Calculated properties

Al$_2$Ga$_2$PAs$_3$ (Amm2) | DFT-PBEsol | lattice parameter a 3.973 Å | b lattice parameter 7.945 Å | lattice parameter c 11.23 Å | density 4.209 g/cm3 | average distance from each atom to its closest neighbor 2.412 Å | average nearest-neighbor distance around Ga (CN = 4) 2.432 Å
TiNbGe$_2$Si$_2$ (C2), (100)-oriented surface, t$_{film}$ = 4.3 Å | DFT (r2SCAN) (remark: doubtful: the k-mesh, or the interpolation on it, may be too coarse) | density of states within about 0.2 eV of the Fermi energy 0.451 states/eV per atom
Si$_3$Ge$_3$N$_8$ (C2) | PET-OMat-S+D3(BJ) (machine-learned potential) | formation energy -0.69 eV/atom
NiCuAl$_2$ (P4/mmm) | DFT-PBE | density of states within about 0.2 eV of the Fermi energy 0.235 states/eV per atom
Hf2SnS6 (C2/m) | r2SCAN+D3(BJ) | formation energy -1.42 eV/atom
WMo$_3$S$_5$Se$_3$ (Pm), Fe$_{Mo}$ (next to 5 S and 1 Se), site fraction 1/6 | r2SCAN+D3(BJ) | M$_{tot}$ per cell 2.002 μ_B | max. atomic spin moment m$_s$ 2.381 μ_B
tetradymite-type Bi$_2$Te$_2$Se (R$\bar{3}$m), atomically thin sheet, 2-layer stack | r2SCAN+D3(BJ) | electron affinity (EA) 4.54 eV
Hf$_4$PtS$_8$Se$_2$ (Cm) | PBE+D3(BJ) (remark: doubtful) | hole eff. mass (directional harmonic avg.) 0.377 m_0
BN (Fmm2), atomically thin sheet, 2-layer stack | DFT (LDA) (remark: doubtful: it includes the strain energy of another functional's geometry) | cleaving energy 0.15 J m⁻²
ZnAl$_2$O$_4$ spinel (Fd$\bar{3}$m) | rigid-ion Morse (force field) | cell volume per atom 9.3 Å3/atom; vs lab value: volume = 9.44 Å³/atom (diffraction)
CdZnSe$_2$ (P$\bar{4}$m2) | DFT-PBE | lattice parameter a 4.200 Å | lattice parameter c 6.023 Å | density 5.247 g/cm3 | average distance from each atom to its closest neighbor 2.546 Å | average nearest-neighbor distance around Se (CN = 4) 2.587 Å
K$_2$ClBr (R$\bar{3}$m), (11$\bar{2}$0)-oriented surface, t$_{film}$ = 4.5 Å | MACE-MPA-0+D3(BJ) (machine-learned potential) | surface energy 0.38 J m⁻²
HfNbAlC (P$\bar{3}$m1), (11$\bar{2}$0)-oriented surface, t$_{film}$ = 4.8 Å | PET-MAD-S 1.6 (machine-learned potential) | surface energy 2.53 J m⁻²
WMoO6 (Pm), sheet, 2 layers | DFT (LDA) | calculated minimum vertical band gap 1.627 eV
tetragonal HfNbO₄ (hafnium niobium oxide) (I4̄m2), (100) surface, 6.0 Å film | DFT-PBEsol | average distance from each atom to its closest neighbor 1.945 Å | slab thickness d between the centres of the outermost atoms 4.979 Å | minimum nearest-neighbour distance 1.839 Å
PtPdNi$_2$Si$_4$ (Pm) | DFT-PBE | density of states within about 0.4 eV of the Fermi energy 0.299 states/eV per atom
Ga$_4$SeS$_3$ (P3m1), Va$_{S}^{×}$ (site 2 of 3), in-plane strain: -0.8% biaxial, plane: (0001), cell size: 32 atoms, μ$_i$ = μ$_i$(pure element) | rev-vdW-DF2 | energy of formation 3.04 eV
TaSi$_2$, (001) slab, thickness ≈ 9 Å, Nb substituted for the outermost Ta | DFT-PBE | vacuum work function 4.13 eV
Mg$_4$CdS$_5$ (I$\bar{4}$m2), (100)-oriented surface, t$_{film}$ = 8.1 Å | HSE03 | calculated band gap 3.46 eV
Cd$_2$HgZnS$_4$ (P3m1) | hybrid DFT (HSE06) | calculated largest energy gap near the Fermi level 1.734 eV | calculated E$_{LUMO}$ − E$_{HOMO}$ 1.734 eV
ScInN$_2$ (P4/mmm), (110)-oriented surface, t$_{film}$ = 11.4 Å | DFT-PBEsol | surface energy 1.04 J m⁻²
Al3BiAsSb (P3m1), Zn substituting for Al (next to 1 As and 3 Sb), 1 in 12 | TPSS (remark: doubtful: it includes the strain energy of another functional's geometry) | ΔE$_{sub}$ 0.51 eV
Cs2TiCl3Br3 (R3m) | DFT-PBEsol | average electron effective mass 2.25 m_0
PtAu (P4/mmm) | DFT-PBEsol | formation energy 0.03 eV/atom